Er2SbO2 (I4/mmm): calculated and measured properties

Lattice constant c: calculated: GGA-PBEsol 13.52 Å | measured: 13.007 Å (single crystal, 293 K, single-crystal X-ray diffraction)
Lattice constant a: calculated: GGA-PBEsol 3.753 Å | measured: 3.815 Å (single crystal, 293 K, single-crystal X-ray diffraction)